When La7Nb3W4O30 (P-1) is calculated with HSE06 hybrid DFT, the average volume per atom is 13.2 Å³/atom.
When rhombohedral Sc2SBr2 (R-3m, #166) is calculated with r²SCAN+D4, the average volume per atom is 22.8 Å³/atom.
Experimentally, Mo (Im-3m) has a volume of 15.57 Å³/atom (diffraction). We ran r2SCAN meta-GGA on cubic molybdenum (Im-3m, #229) and found that its average volume per atom is 15.6 Å³/atom.
We ran r2SCAN meta-GGA on K2ZnSnTe4 (I-42m) and found that its average volume per atom is 33.8 Å³/atom.